The (100) surface of ZrO2 [P42/nmc] (9.1 Å film) was studied in DFT (PBEsol), where its IP equals 5.12 eV.
Within DFT (PBEsol), an O atom occupying a N lattice site ($\mathrm{O_{N}}$) in WTaCN [No. 25] (doped with 12.5% oxygen, biaxially strained by -2% in the ordered crystal's own (001) plane) is found to have a unit-cell parameter a of 2.791 Å, a cell parameter along the b axis of 2.862 Å, a length of lattice vector c of 5.106 Å, a ⟨d$_{NN}$⟩ (dopant site, 6-fold coordination) of 2.203 Å and a relative change in volume per atom of -0.008 %.
cubic SnBaO$_3$ was studied in rigid-ion Morse (force field), where its G$_{Hill}$ equals 92.23 GPa, its Young's modulus E in the Hill approximation equals 230.7 GPa, its elastic stiffness coefficient c$_{11}$ equals 267.3 GPa, its elastic stiffness coefficient c$_{12}$ equals 97.52 GPa, its elastic stiffness coefficient c$_{44}$ equals 97.49 GPa and its Poisson's ratio (Voigt–Reuss–Hill average) equals 0.251. Measurements on it find a shear modulus of 99.9 GPa (cubic, ceramic), a Young's modulus of 244 GPa (powder, ultrasonic pulse-echo) and a Poisson's ratio of 0.22 (ceramic, 298 K, 95% dense, derived from measured E and G).
The (100) surface plane of MoTi [No. 65] (t$_{film}$ = 9.5 Å) was studied in DFT (PBE), where its E$_{surf}$ equals 2.43 J/m2.
Within PET-OMat-S (machine-learned potential), a neutral N monovacancy ($\mathrm{V_{N}}$) (site 8 of 8) in Sn$_3$GeSi$_2$N$_8$ [No. 6] (relative to the pure elements, supercell of 28 atoms) is found to have an E$_{form}$ of 0.58 eV.
Within r2SCAN meta-GGA, a neutral O monovacancy ($\mathrm{V_{O}}$) (site 7 of 8) in SnGeSi$_2$O$_8$ [No. 6] (48-site supercell) is found to have a mean outward NN displacement Δr around the defect of -0.043 Å and a maximum host-atom displacement Δr$_{max}$ of 0.198 Å.
A sheet of Hf2PS2Cl [Pm] (2 layers) was studied in HSE06@PBE, where its calculated band gap equals 0.91 eV.
Within rev-vdW-DF2, a free-standing 2D crystal of TiZr$_2$HfSe$_8$ [No. 10] (1-layer) is found to have a cleaving energy of 0.33 J/m2.
A neutral Si vacancy in chalcopyrite MgSiN2 [I-42d] (32-atom cell) was studied in PBE+D4, where its total spin magnetic moment of the cell equals 4 μ_B and its maximum spin magnetic moment on a single atom equals 0.862 μ_B.
Within DFT (PBEsol), an ultrathin sheet of Al₄InGaTe₂Se₄ is found to have a calculated band gap of 1.64 eV.
A (110) slab of CoGa (about 12 Å thick, with titanium in place of the outermost gallium) was studied in DFT (PBE), where its electron work function equals 4.62 eV.
The (100) surface plane of alpha-WP$_2$ (t$_{film}$ = 11.1 Å) was studied in RPBE, where its N(E) within ~0.2 eV of E$_F$ equals 0.432 states/eV per atom.